{"formula": "Ba5Bi2OS", "sg": "P4/mmm", "xc": "r2SCAN+rVV10", "rigidity modulus [GPa]": 22.2, "Young modulus [GPa]": 55.6, "Poisson coefficient": 0.25, "theoretical density [g/cm^3]": 5.77, "bulk modulus [GPa]": 37.4, "universal elastic anisotropy index": 0.10}
{"formula": "ScCoIrSi2", "sg": "I-4m2, #119", "xc": "r2SCAN", "rigidity modulus [GPa]": 98.0, "Young modulus [GPa]": 250, "Poisson coefficient": 0.27, "theoretical density [g/cm^3]": 8.02, "bulk modulus [GPa]": 184, "universal elastic anisotropy index": 0.14}
{"formula": "lithium borohydride phase III", "xc": "r2SCAN", "rigidity modulus [GPa]": 9.5, "Young modulus [GPa]": 24.3, "Poisson coefficient": 0.28, "theoretical density [g/cm^3]": 0.72, "bulk modulus [GPa]": 17.9, "universal elastic anisotropy index": 3.7, "experiment": "LiBH4 (Pnma): density 0.666 g/cm³, bulk modulus 14.5 GPa"}
{"formula": "Ni5Zn2As", "sg": "I4/mmm, #139", "xc": "r2SCAN", "rigidity modulus [GPa]": 64.9, "Young modulus [GPa]": 174, "Poisson coefficient": 0.34, "theoretical density [g/cm^3]": 9.10, "bulk modulus [GPa]": 184, "universal elastic anisotropy index": 0.94}